Computed values

AsIn6P5 (C222, no. 21) (+2.4% biaxial strain parallel to (001), zero out-of-plane strain) was studied in r2SCAN, where its nearest-neighbor distance averaged over all atoms equals 2.606 Å, its minimum first-shell distance around In equals 2.599 Å and its longest In bond length in the first coordination shell equals 2.663 Å.
Within GLLB-SC, O2Si (Pna2_1, no. 33) ([001] axis strained uniaxially by -0.75%) is found to have a calculated direct band gap of 9.965 eV. Measurements on unstrained O2Si (P42/mnm) find an optical gap of 8.75 eV (single crystal, 290 K, optical absorption threshold).
NbSi4W (C2/m, no. 12) was studied in r2SCAN, where its DOS near EF (about ±0.2 eV) equals 0.243 states/eV per atom.
Hf2N4TiZr (Cm, no. 8) ((001) biaxial strain, ε = +1.6%) was studied in PBE, where its cell parameter a equals 10.69 Å, its b lattice parameter equals 3.232 Å, its c-axis lattice parameter equals 5.459 Å, its mass density equals 9.865 g cm⁻³, its nearest-neighbor distance averaged over all atoms equals 2.222 Å and its minimum first-shell distance around Zr equals 2.238 Å.
CGeSi2 (Pmn2_1, no. 31) was studied in revTPSS, where its DOS near EF (about ±0.2 eV) equals 0.146 states/eV per atom.
w-BN (P63mc) (-2.4% uniaxial strain along [1-100]) was studied in GW (G₀W₀@PBEsol), where its calculated direct band gap equals 10.20 eV. Measurements on BN (hexagonal (h-BN), P63/mmc) find a smallest direct gap of 6.45 eV (film, doped, 300 K, photocurrent excitation spectroscopy).
Within PBEsol, InN4Sc2Y (Pmm2, no. 25) ((001) biaxial strain, ε = -1%) is found to have a hole conductivity effective mass (directional harmonic mean) of 0.450 m₀, an E_strain of 3.374 meV atom⁻¹ and an average in-plane stress (σxx + σyy)/2 (tensile > 0) of -4.198 GPa.
Within LDA, Ga4Na4SSe7 (P3m1, no. 156) (remark: doubtful: it includes the strain energy of another functional's geometry) is found to have an enthalpy of formation of -0.2 eV/atom.
Ni3PdSi4 (Pmc2_1, no. 26) was studied in SevenNet-l3i5 (machine-learned potential), where its K0 equals 162 GPa.
O6TeTiZn (Cm, no. 8) was studied in LDA, where its CBM effective mass equals 0.50 m₀.
Within PBE+D3(BJ), Ga2SeTe2 (R-3m) is found to have a DOS near EF (about ±0.2 eV) of 0.384 states/eV per atom.
Within PW91, AlAsPTl (Pmm2, no. 25) is found to have an enthalpy of formation of -0.2 eV/atom.
P2Pt (C2/c, no. 15) was studied in PBEsol, where its average distance from the Pt site to its 4 nearest neighbors equals 2.323 Å.
Within LDA, SnGeTi4O12 (C2) (remark: doubtful: it includes the strain energy of another functional's geometry) is found to have an enthalpy of formation of -2.7 eV/atom.
AsGe2SbTe5 (P3m1, no. 156) ((0001) biaxial strain, ε = +1.5%) was studied in rev-vdW-DF2, where its cell parameter a equals 4.276 Å, its c-axis lattice parameter equals 16.63 Å, its mass density equals 6.180 g cm⁻³, its nearest-neighbor distance averaged over all atoms equals 2.975 Å, its minimum first-shell distance around As equals 2.886 Å and its longest As bond length in the first coordination shell equals 3.066 Å.
BH4InS (F-43m, no. 216) (at the lattice parameters of InBSF4) was studied in r2SCAN, where its calculated band gap equals 0.0 eV.